Formula	Symmetry	System	Functional	Remark	Result	lab value
Hg3SSe2	P3m1	on the lattice of Cd3SSe2	DFT-r2SCAN	-	mean nearest-neighbour distance 2.608 Å; mean bond length between the Hg site and its 4 nearest neighbours 2.621 Å	-
Ga3Sb2	P-3m1, trigonal	-	WC	-	DOS near EF (about ±0.2 eV) 0.364 states/eV per atom	-
IrCuAl2	P4/mmm, tetragonal	-	WC	-	DOS near EF (about ±0.2 eV) 0.272 states/eV per atom; average Fermi velocity 6.909 10⁵ m/s	-
MgPd3Cu2	P-3m1, trigonal	-	DFT-PBEsol	-	frequency of the lowest Γ-point optical mode (negative values denote imaginary frequencies) 98.34 1/cm	-
zinc-blende CdTe	F-43m	-	DD-r2SCANH	-	computed Eg (direct) 1.640 eV	band gap 1.56 eV (zincblende, 300 K)
WPtCd	P4/nmm, tetragonal	-	DFT-PBEsol	-	volume per atom 16.6 Å³ per atom	-
NaMgAgF6	P312, trigonal	using the NaMgCuF6 cell parameters	DFT-PBEsol	doubtful: a missing or small moment may come from starting with too little spin, or none	DOS near EF (about ±0.2 eV) 1.137 states/eV per atom	-
LaRh3Al2	P6/mmm, hexagonal	-	rev-vdW-DF2	without LO-TO splitting	maximum zone-center phonon frequency (no LO-TO splitting) 384 1/cm	-
pyrite-type GeN2	Pa-3, cubic	+1.5% (001) biaxial strain, out-of-plane dimension fixed	DFT-HSE06	-	computed bandgap 3.46 eV	-
Rb2PdF2I2	Pmm2, orthorhombic	-	DFT-r2SCAN	without LO-TO splitting	maximum zone-center phonon frequency (no LO-TO splitting) 387 1/cm	-
WMo3Te8	Imm2	+3% biaxial strain in the (010) plane	GW (G₀W₀@r2SCAN)	-	computed bandgap 0.80 eV	-
Pt3Cd	P-6m2, hexagonal	-	DFT-PBEsol	-	DOS near EF (about ±0.2 eV) 1.071 states/eV per atom; average Fermi velocity 3.791 10⁵ m/s; Hill shear modulus 61.23 GPa; aggregate Young's modulus Y (VRH) 168.4 GPa; second-order elastic constant C11 326.2 GPa; second-order elastic constant C12 171.2 GPa	-
K2CaCdSb2	P-4m2, tetragonal	-	DFT-HSE06	-	volume per atom 35.0 Å³ per atom	-
NaLi2Se8S	Imm2, orthorhombic	-	PBEsol+D3(BJ)	-	computed bandgap 0.00 eV	-
V2PtSi2	Immm, orthorhombic	-	PET-OMat-S (machine-learned potential)	-	frequency of the lowest Γ-point optical mode (negative values denote imaginary frequencies) 128.7 1/cm	-
Mg4ZnCd3In4	P-43m, cubic	-	r2SCAN+SOC	-	volume per atom 24.1 Å³ per atom	-
CaFeMnP2	I-4m2	-	DFT-HSE06	without LO-TO splitting	maximum zone-center phonon frequency (no LO-TO splitting) 454 1/cm	-
PbCdSn2Se4	P2/m	-0.75% uniaxial strain along [100]	DFT-PBEsol	-	strain energy per atom 0.221 meV atom⁻¹; stress along the uniaxial loading direction (positive for tension) -0.363 GPa	-
Cs2TeO4	I-42m, tetragonal	-	SCAN+rVV10	-	CBM effective mass 0.76 m_0	-
YPt3P	P4mm	-	optB86b-vdW	-	formation energy per atom -1.01 eV per atom	-
MgSnO3	P2_1/m, monoclinic	-2.4% [010] uniaxial strain	PET-OMat-S (machine-learned potential)	-	frequency of the lowest Γ-point optical mode (negative values denote imaginary frequencies) 87.33 1/cm	-
SrSi2-type BaSi2	-	+2% (111) biaxial strain, out-of-plane dimension fixed	SG4	without LO-TO splitting	maximum zone-center phonon frequency (no LO-TO splitting) 358 1/cm	BaSi2 (orthorhombic, Pnma): highest zone-centre phonon 486 cm⁻¹ (film, Raman microscopy)
CaIrPd	Imma, orthorhombic	-	DFT-PBEsol	without LO-TO splitting	maximum zone-center phonon frequency (no LO-TO splitting) 252 1/cm	-
Sr2Bi2S5	C2/m, monoclinic	-	DFT-PBEsol	-	computed bandgap 1.37 eV	-